MoPdTe4 (P-3m1, trigonal) (under an applied pressure of 2 GPa) was studied in DFT-PBE, where its density of states within about 0.2 eV of the Fermi level equals 0.618 states/eV per atom.

Within DFT-PBE, rock-salt lithium iodide is found to have a calculated smallest direct gap of 4.251 eV. When it is measured, the optical gap is 5.94 eV (lowest exciton peak).

Within DFT-r2SCAN, ordered Sn0.2Ge0.1Si0.7 (R3m, rhombohedral) (+3% biaxial strain parallel to (0001)) is found to have a lattice constant a of 4.141 Å, a lattice constant c of 48.83 Å, a density of 3.481 g/cm³, a mean distance to the nearest neighbour of 2.422 Å, a shortest distance from Ge to its first shell of neighbours of 2.500 Å and a longest distance from Ge to its first shell of neighbours of 2.654 Å.

Within DFT-PBEsol, Ge2BiSbS5 (Cm) (remark: doubtful: the gap is so narrow that the bands may be inverted) is found to have an electron effective mass of 0.14 electron masses.

A 2D sheet of GaIn2S3 was studied in HSE06@PBE, where its electron affinity equals 3.89 eV.

CuRh3 (Pmmm, orthorhombic) (fixed Pt3Cu cell) was studied in DFT-r2SCAN, where its density of states within about 0.2 eV of the Fermi level equals 1.464 states/eV per atom and its mean Fermi velocity equals 2.605 10⁵ m/s.

F8Ni2Y (I-42m, tetragonal) was studied in PBE+U, where its largest spin moment on one atom equals 1.990 μB.

Within DFT-PBEsol, BaCaO6Ti2 (Pmm2, orthorhombic) (fixed BaSrTi2O6 cell) is found to have a lowest optical phonon at the zone centre (negative if imaginary) of -69.61 cm⁻¹, a mean electronic relative permittivity of 5.973 and a long-wavelength refractive index (mean over directions) of 2.444.